When Hg2Zn2SSe3 (Pm) is calculated with PBEsol (remark: doubtful: the gap is so narrow that the bands may be crossed or inverted), the calculated band gap E_g is 0.03 eV.
We ran GW (G₀W₀@PBE) on rhombohedral gallium aluminum oxide GaAlO3 (R32) (at 5 GPa) and found that its calculated band gap E_g is 6.20 eV. Measurements on GaAlO3 (alloy, R-3c) find a band gap of 6.45 eV (film, XPS energy-loss onset).
We ran LDA on monoclinic intermetallic AgCuAl3 (P2/m) (+1% uniaxial strain along [100], other dimensions held) and found that its calculated band gap E_g is 0.00 eV.
We ran LDA on tetragonal cadmium tin selenide CdSnSe2 (P4mm) and found that its calculated band gap E_g is 0.00 eV.
When ScCa2TaO6 (Pmm2) is calculated with LDA, the calculated band gap E_g is 2.81 eV.
When rhombohedral lanthanum bismuth iron oxide LaBiFe2O6 (R3) is calculated with PBE (remark: doubtful), the calculated band gap E_g is 0.95 eV. As measured, LaBiFe2O6 (orthorhombic perovskite, Pnma) has a band gap of 2.17 eV (ceramic, UV-Vis-NIR diffuse reflectance).
We ran PBEsol on α-NaO3V (C2/c) (-0.5% biaxial strain in the (100) plane) and found that its calculated band gap E_g is 3.19 eV. Measurements on unstrained NaO3V (C2/c) find a band gap of 3.1 eV (powder, 295 K, diffuse reflectance).
When monoclinic ordered Ge0.25Si0.75O2 (C2/m) is calculated with HSE06@PBE, the calculated band gap E_g is 6.06 eV.
When trigonal hafnium titanium niobium nitride HfTiNbN3 (P3m1) (-1.6% biaxial strain in the (0001) plane) is calculated with optB88-vdW, the calculated band gap E_g is 0.00 eV.
When triclinic ordered InAl0.5Ga0.5Te3 (P1) is calculated with GW (G₀W₀@PBE), the calculated band gap E_g is 1.30 eV.
We ran PBE+D3(BJ) on KBSi2O6 (P212121) (at 4.5 GPa) and found that its calculated band gap E_g is 5.88 eV.
When 2H-MoTe2 (P6_3/mmc) is calculated with GW (G₀W₀@PBE), the calculated band gap E_g is 0.97 eV. Measurements on MoTe2 (P63/mmc) find a band gap of 0.96 eV (2H (alpha), 77 K, scanning tunneling spectroscopy).
We ran r²SCAN on AlC3Nb4 MAX phase and found that its calculated band gap E_g is 0.00 eV. As measured, AlC3Nb4 (P63/mmc) has a band gap of 0 eV (Ti4AlN3 type, metallic, no gap).
When CuSn8Sb (C222) (on the lattice of AuSn8Sb) is calculated with PBE, the calculated band gap E_g is 0.00 eV.
We ran r2SCAN+D3(BJ) on coesite (O2Si) (+0.75% biaxial strain in the (001) plane) and found that its calculated band gap E_g is 6.45 eV. As measured, unstrained O2Si (α-quartz, P3121) has a band gap of 8.9 eV.
When tetragonal lanthanum nickel gallium antimonide La2NiGaSb4 (P-4m2) is calculated with PBEsol, the calculated band gap E_g is 0.00 eV.
When alpha-PbO2-type H2Mg (started as Pbcn) is calculated with PBEsol, the calculated band gap E_g is 3.40 eV.
When tetragonal ordered SnSr0.5Ca0.5Ti2O6 (I4/mmm) is calculated with LDA, the calculated band gap E_g is 1.30 eV.
When zinc-blende AlAs (F-43m) is calculated with HSE06@PBE, the calculated band gap E_g is 2.09 eV. Experimentally, it has a band gap of 2.16 eV (298 K).
When Ti2AgCu (P4mm) is calculated with PBE, the calculated band gap E_g is 0.00 eV.
We ran RPBE+D3 on hexagonal ordered In0.5Ga0.5Se (P-6m2) and found that its calculated band gap E_g is 0.56 eV.
We ran PBE on rhombohedral tin phosphide SnP3 (R-3m) (at 8 GPa) and found that its calculated band gap E_g is 0.00 eV.
When rhombohedral aluminum oxide Al2O3 (R-3) is calculated with B3LYP, the calculated band gap E_g is 8.11 eV. In the lab, Al2O3 (phase not stated) shows a band gap of 9.2 eV.
When spinel CdS4Y2 (Fd-3m) (at 1.5 GPa) is calculated with PBE0@PBE, the calculated band gap E_g is 2.82 eV.
We ran GW (G₀W₀@LDA) on rock-salt AgBr (Fm-3m) and found that its calculated band gap E_g is 1.89 eV. Measurements on AgBr (Fm-3m) find a band gap of 2.68 eV (NaCl structure, indirect, at low temperature).
We ran HSE06@PBE on a 2D slab of Cl2NbS2 (on the lattice of NbS2Br2) and found that its calculated band gap E_g is 2.54 eV.
We ran PBE on Pb2SeS (P4/mmm) (+2.4% uniaxial strain along [001]) and found that its calculated band gap E_g is 0.39 eV. In the lab, unstrained PbS0.5Se0.5 (alloy, Fm-3m) shows a band gap of 0.33 eV (300 K).
We ran PBEsol on monoclinic ordered PbSn2S1.5Se1.5 (P2/m) (-0.8% biaxial strain in the (001) plane) and found that its calculated band gap E_g is 0.00 eV.
We ran HSE06 on tetragonal strontium aluminum hafnium oxide SrAl2HfO6 (P4/mmm) (at 2 GPa) and found that its calculated band gap E_g is 3.63 eV.
We ran PBEsol on rutile O2Ti (P4_2/mnm) (at 7.5 GPa) and found that its calculated band gap E_g is 1.85 eV. In the lab, O2Ti (rutile, P42/mnm) at ambient pressure shows a band gap of 3.02 eV (indirect).
We ran PBE on orthorhombic intermetallic Li2ScTa (Pmm2) (+0.75% uniaxial strain along [100]) and found that its calculated band gap E_g is 0.00 eV.
We ran r²SCAN on InAl2P3 (P3m1) and found that its calculated band gap E_g is 1.58 eV.